Computed values

## D019 Ni3Zr in No. 194
GGA-PBEsol results
ρph(300 K) in the ab plane: 24.97 uOhm cm
phonon-limited electrical resistivity ρc at 300 K: 15.55 uOhm cm
e-ph coupling constant: 0.144
electron mean free path at 300 K: 40.78 nm

## CsCl-type cobalt aluminide, +1.5% biaxial strain in the (111) plane
GGA-PBEsol results
ρph(300 K) in the ab plane: 4.154 uOhm cm
phonon-limited electrical resistivity ρc at 300 K: 4.022 uOhm cm
e-ph coupling constant: 0.067
electron mean free path at 300 K: 59.42 nm
experiment: unstrained CoAl (Pm-3m): resistivity = 14 μΩ cm (295 K); unstrained CoAl (Pm-3m): resistivity = 16.6 μΩ cm

## C3Nb2Ti in No. 164
r²SCAN results
ρph(300 K) in the ab plane: 23.36 uOhm cm
phonon-limited electrical resistivity ρc at 300 K: 21.89 uOhm cm
e-ph coupling constant: 0.731
electron mean free path at 300 K: 4.302 nm

## AgSnY in No. 186
GGA-PBEsol results
remark: doubtful
ρph(300 K) in the ab plane: 21.19 uOhm cm
phonon-limited electrical resistivity ρc at 300 K: 59.88 uOhm cm
e-ph coupling constant: 0.087
electron mean free path at 300 K: 25.21 nm

## shandite Ni3S2Sn2
GGA-PBEsol results
ρph(300 K) in the ab plane: 34.58 uOhm cm
phonon-limited electrical resistivity ρc at 300 K: 80.08 uOhm cm
e-ph coupling constant: 0.398
electron mean free path at 300 K: 5.850 nm
experiment: resistivity = 40 μΩ cm (polycrystal, 98% dense, 300 K, Linseis LSR3-800)

## bcc vanadium, +1% biaxial strain in the (001) plane
GGA-PBEsol results
ρph(300 K) in the ab plane: 25.11 uOhm cm
phonon-limited electrical resistivity ρc at 300 K: 24.45 uOhm cm
electron mean free path at 300 K: 1.566 nm
experiment: unstrained V (Im-3m): resistivity = 20.1 μΩ cm (298 K), resistivity = 19.6 μΩ cm (electrical conductivity)

## RhRu3 in No. 187
r²SCAN results
ρph(300 K) in the ab plane: 8.004 uOhm cm
phonon-limited electrical resistivity ρc at 300 K: 11.32 uOhm cm
e-ph coupling constant: 0.432
electron mean free path at 300 K: 7.260 nm

## PtRu2 in No. 164
r²SCAN results
ρph(300 K) in the ab plane: 8.500 uOhm cm
phonon-limited electrical resistivity ρc at 300 K: 16.44 uOhm cm
e-ph coupling constant: 0.563
electron mean free path at 300 K: 5.504 nm

## diplatinum silicide in No. 139
GGA-PBEsol results
ρph(300 K) in the ab plane: 4.701 uOhm cm
phonon-limited electrical resistivity ρc at 300 K: 3.506 uOhm cm
e-ph coupling constant: 0.264
electron mean free path at 300 K: 35.94 nm
experiment: Pt2Si (I4/mmm): resistivity = 35.2 μΩ cm (film, 295 K, four-point probe)

## AlC2Nb in No. 166
GGA-PBEsol results
ρph(300 K) in the ab plane: 19.85 uOhm cm
phonon-limited electrical resistivity ρc at 300 K: 31.21 uOhm cm
e-ph coupling constant: 0.509
electron mean free path at 300 K: 8.033 nm

## D022 niobium trialuminide, at 15 GPa
r²SCAN results
remark: doubtful
ρph(300 K) in the ab plane: 14.18 uOhm cm
phonon-limited electrical resistivity ρc at 300 K: 13.00 uOhm cm
e-ph coupling constant: 0.044
electron mean free path at 300 K: 72.83 nm

## HfScN2 in P4/nmm, 2 + 2 superlattice
GGA-PBEsol results
ρph(300 K) in the ab plane: 10.80 uOhm cm
phonon-limited electrical resistivity ρc at 300 K: 12.16 uOhm cm
e-ph coupling constant: 0.415
electron mean free path at 300 K: 10.22 nm

## hexagonal close-packed zinc, +2.4% biaxial strain in the (0001) plane
GGA-PBEsol results
ρph(300 K) in the ab plane: 7.887 uOhm cm
phonon-limited electrical resistivity ρc at 300 K: 4.959 uOhm cm
e-ph coupling constant: 0.468
electron mean free path at 300 K: 13.83 nm
experiment: unstrained Zn (P63/mmc): resistivity = 6 μΩ cm (along c, heading says room temperature, text says near 0 C); unstrained Zn (hcp, P63/mmc): electron–phonon coupling constant = 0.38; unstrained Zn (hexagonal, P63/mmc): resistivity = 5.9 μΩ cm (single crystal, in the basal plane, 298 K)

## 4H-elemental silver, started as P63/mmc
r²SCAN results
ρph(300 K) in the ab plane: 1.997 uOhm cm
phonon-limited electrical resistivity ρc at 300 K: 1.877 uOhm cm
e-ph coupling constant: 0.151
electron mean free path at 300 K: 45.38 nm
experiment: Ag (Fm-3m): resistivity = 1.6 μΩ cm (300 K), resistivity = 1.59 μΩ cm (bulk), electron–phonon coupling constant = 0.1 (empirical, from tunnelling, Tc and specific heat)

## V2AlC MAX phase in P63/mmc
GGA-PBEsol results
ρph(300 K) in the ab plane: 12.55 uOhm cm
phonon-limited electrical resistivity ρc at 300 K: 49.74 uOhm cm
e-ph coupling constant: 0.269
electron mean free path at 300 K: 7.945 nm
experiment: resistivity = 25 μΩ cm (300 K), resistivity = 26 μΩ cm (295 K)

## AgLi in No. 187, on the lattice of LiPt
GGA-PBEsol results
remark: doubtful
ρph(300 K) in the ab plane: 4.971 uOhm cm
e-ph coupling constant: 0.301
electron mean free path at 300 K: 16.21 nm

## Mo2PtRh in No. 99, on the lattice of Ru2RhPt
GGA-PBEsol results
ρph(300 K) in the ab plane: 7.801 uOhm cm
phonon-limited electrical resistivity ρc at 300 K: 16.56 uOhm cm
e-ph coupling constant: 0.357
electron mean free path at 300 K: 11.10 nm

## hexagonal niobium diboride
r²SCAN results
ρph(300 K) in the ab plane: 9.843 uOhm cm
phonon-limited electrical resistivity ρc at 300 K: 9.855 uOhm cm
e-ph coupling constant: 0.801
electron mean free path at 300 K: 6.681 nm
experiment: resistivity = 32 μΩ cm (AlB2 type, 298 K), electron–phonon coupling constant = 0.36 (polycrystal, by McMillan's formula, McMillan formula from calorimetric Tc and Debye temperature)

## gold in No. 225, +1% biaxial strain in the (001) plane
r²SCAN results
ρph(300 K) in the ab plane: 2.884 uOhm cm
phonon-limited electrical resistivity ρc at 300 K: 2.839 uOhm cm
e-ph coupling constant: 0.207
electron mean free path at 300 K: 30.75 nm
experiment: unstrained Au (Fm-3m): resistivity = 2.19 μΩ cm (annealed), electron–phonon coupling constant = 0.13 (femtosecond pump-probe reflectivity)

## α-titanium
GGA-PBEsol results
remark: doubtful
ρph(300 K) in the ab plane: 52.70 uOhm cm
experiment: resistivity = 45.35 μΩ cm (single crystal, in the basal plane, 273 K)

## TiW3 in P4/mmm
GGA-PBEsol results
ρph(300 K) in the ab plane: 5.949 uOhm cm
phonon-limited electrical resistivity ρc at 300 K: 6.762 uOhm cm
e-ph coupling constant: 0.296
electron mean free path at 300 K: 12.28 nm

## CoO2Pt delafossite, +1.5% biaxial strain in the (0001) plane
GGA-PBEsol results
ρph(300 K) in the ab plane: 2.581 uOhm cm
phonon-limited electrical resistivity ρc at 300 K: 9440 uOhm cm
e-ph coupling constant: 0.065
electron mean free path at 300 K: 55.04 nm
experiment: unstrained CoO2Pt (delafossite 3R, R-3m): resistivity = 1.8 μΩ cm (single crystal, in the basal plane, 295 K, electrical transport); unstrained CoO2Pt (delafossite, R-3m): resistivity = 2.1 μΩ cm (single crystal, in the basal plane, 295 K, four-probe a.c. transport)

## tantalum phosphide in No. 187
r²SCAN results
remark: doubtful
ρph(300 K) in the ab plane: 28.50 uOhm cm
phonon-limited electrical resistivity ρc at 300 K: 12.22 uOhm cm
e-ph coupling constant: 0.077
electron mean free path at 300 K: 26.57 nm
experiment: TaP (I41md): resistivity = 77.98 μΩ cm (single crystal, in the basal plane, 300 K, dc transport in a PPMS)

## AlCu in P-6m2
r²SCAN results
ρph(300 K) in the ab plane: 7.499 uOhm cm
phonon-limited electrical resistivity ρc at 300 K: 6.502 uOhm cm
e-ph coupling constant: 0.226
electron mean free path at 300 K: 21.63 nm
experiment: AlCu (C2/m): resistivity = 8.7 μΩ cm (295 K), resistivity = 11.4 μΩ cm